DFT results

We ran PET-OMAD-S+D3(BJ) (machine-learned potential) on GaN in P63/mmc and found that its E_form is -0.15 eV atom⁻¹. Measurements on GaN (P63mc) find a formation enthalpy of -130 kJ/mol (a quantity whose measured values have been debated).
We ran GGA-PBE on trigonal Ag2CuNi3 in P3m1, #156 and found that its E_form is 0.20 eV atom⁻¹.
We ran r2SCAN+rVV10 on cubic perovskite O3SnTi and found that its E_form is -2.42 eV atom⁻¹.
We ran GGA-PBE on trigonal LAO (LaAlO3) in P3m1, #156 and found that its E_form is -2.73 eV atom⁻¹. Experiment gives La2Al2O6 (R-3c) a formation enthalpy of -3588 kJ/mol, or -3.7185 eV/atom (298 K).
We ran DFT-LDA on HfTiCl8 in P2 (remark: doubtful: it includes the strain energy of another functional's geometry) and found that its E_form is -1.90 eV atom⁻¹.
When rhombohedral trinickel boride (Ni3B) in R-3c, #167 is calculated with GGA-PBE, the E_form is -0.10 eV atom⁻¹. When Ni3B (orthorhombic, Pnma) is measured, the formation enthalpy is -88.9 kJ/mol (298 K).
When tetragonal CGe3 in P-4m2, #115 is calculated with vdW-DF-cx, the E_form is 0.51 eV atom⁻¹.
When orthorhombic CdMg2Se5Zn2 in Imm2, #44 is calculated with GGA-PBEsol, the E_form is -0.86 eV atom⁻¹.
When MgZn5O6 in P3m1 is calculated with SevenNet-0 (machine-learned potential), the E_form is -1.67 eV atom⁻¹.
We ran PBE+D3 on tetragonal AlGaIn2Sb4 in P-4m2, #115 and found that its E_form is -0.13 eV atom⁻¹.
We ran GGA-PBEsol on rhombohedral In2N5Sc3 in R-3m, #166 and found that its E_form is -1.18 eV atom⁻¹.
When trigonal I2KTl in P-3m1, #164 is calculated with r²SCAN, the E_form is -1.33 eV atom⁻¹.